Simulation summary

BGa3P4 (No. 38) by M08-SO → theoretical direct band gap 3.557 eV
ScSb3Se4S2 (Pm) by HSE06+D3(BJ) → directionally averaged hole effective mass (harmonic mean) 0.228 m₀, max. Γ phonon freq. (computed cell) 299.3 cm^-1
Cr2TiW (No. 225) by LDA → ΔEf -0.05 eV per atom
AsBa4Bi3Cd2 (No. 8) by HSE06 → ΔEf -0.97 eV per atom
Au2InSb (No. 166) by r2SCAN → volume 22.9 A^3/atom
Al3As4Sb (No. 156) by SOGGA → minimum optical phonon frequency ω_min at the Γ point (imaginary modes negative) -27.51 cm^-1
C6H4ClNO2 (P1), at 2 GPa by rVV10 → volume 9.9 A^3/atom [experimental value: C6H4ClNO2 (P1) at ambient pressure: volume 11.08 Å³/atom (90 K, diffraction)]
Sr4GeS5 (I4), at 4 GPa by optB88-vdW → volume 25.0 A^3/atom
FeMnNi10 (No. 12) by r2SCAN → ρ_calc 8.907 g/cm^3, average nearest-neighbor distance ⟨dNN⟩ 2.463 angstrom, cell parameter a 7.033 angstrom, lattice constant b 7.050 angstrom, lattice constant c 5.533 angstrom, β angle of the conventional unit cell 108.5 degrees
AgHSe (Aem2), +1% biaxial strain in the (100) plane by r2SCAN+rVV10 → strain-induced change in total energy 0.361 meV/atom, mean in-plane stress (negative in compression) 0.280 GPa
Al2SSeTe (No. 9), on the lattice of Ga2TeSSe by PBEsol → theoretical direct band gap 2.275 eV
P2SiZn (No. 33) by HSE06 → theoretical band-gap energy 2.24 eV [experimental value: P2SiZn (I-42d): band gap 2.13 eV (77 K, pseudodirect or indirect, weak, E perpendicular to c, possibly defect-related, absorption)]
CoTe5 (No. 10), at 3 GPa by HSE06 → volume 26.4 A^3/atom
HfLu2N3 (No. 164) by r2SCAN → volume 12.6 A^3/atom
BaCa2NbO9SrTa (No. 156) by N12 (remark: doubtful: it includes the strain energy of another functional's geometry) → excess enthalpy over a mechanical mixture of P3m1 Ba3SrTaNbO9 and P3m1 Ca3SrTaNbO9 0.717 meV/atom
CaNb2O6 (C2/m), -0.5% biaxial strain in the (001) plane by r2SCAN+D3(BJ)-ATM → mean clamped-ion dielectric constant 3.963, zero-frequency electronic refractive index (directional average) 1.991 [experimental value: unstrained CaNb2O6 (fersmite, Pbcn): refractive index 2.07 (single crystal, least principal value)]
AuCd2Zr (No. 123) by HSE06 → theoretical band-gap energy 0.00 eV
La2PdZn (Amm2) by PET-OMAD-S (machine-learned potential) (remark: doubtful: it relaxed to a cell whose proportions differ from the given one's by over 8%; without LO-TO splitting) → ω_max(Γ) 179 cm^-1
TiAu2Ga (Fm-3m) by PBEsol → volume 16.3 A^3/atom
Ga2HfScTa2 (No. 74) by PET-OMat-S (machine-learned potential) → volume 19.3 A^3/atom
Pt5Cd (C2/m) by r2SCAN → ρ_calc 19.08 g/cm^3, average nearest-neighbor distance ⟨dNN⟩ 2.767 angstrom, cell parameter a 12.39 angstrom, lattice constant b 2.800 angstrom, lattice constant c 5.601 angstrom, β angle of the conventional unit cell 103.0 degrees
Al4GaPdSc (No. 123) by r2SCAN → ab-plane electron-phonon resistivity at 300 K 10.75 μΩ cm, c-axis electron-phonon resistivity at 300 K 24.43 μΩ cm, λ 0.313, electron mean free path at 300 K 12.23 nm
rocksalt OSr by HSE06 → theoretical direct band gap 4.890 eV [experimental value: smallest direct gap 5.79 eV (NaCl structure, 2 K, at X)]
MoAlGe (P3212) by r2SCAN+rVV10 → ΔEf -0.28 eV per atom
AsBaGeRh2 (No. 42) by LDA (VWN) → N(E) within ~0.4 eV of EF 0.514 states/eV per atom
AgCaSSe2Y (No. 63) by PBEsol → polycrystalline shear wave velocity 2.184 km s⁻¹, θD from elastic constants 258.1 K
Br3PSr3 (No. 221), on the lattice of Ca3PBr3 by HSE06 → theoretical direct band gap 1.884 eV
Cl3IPt (No. 12) by rVV10 (remark: doubtful) → directionally averaged hole effective mass (harmonic mean) 1.548 m₀
TeZn (No. 181), +2.25% shear strain between [0001] and [1-100] by PBEsol → theoretical direct band gap 0.453 eV [experimental value: unstrained TeZn (F-43m): band gap 2.26 eV (298 K)]
Al2MgO6Sn (No. 164), on the lattice of MgGa2SnO6 by LDA (remark: doubtful: the gap is so narrow that the bands may be crossed or inverted) → theoretical direct band gap 0.121 eV
CdHfSb (P4/nmm) by PET-OMat-S (machine-learned potential) → ΔEf -0.27 eV per atom
BaF4Sn (No. 38) by HSE06 (remark: doubtful: it includes the strain energy of another functional's geometry) → ΔEf -3.15 eV per atom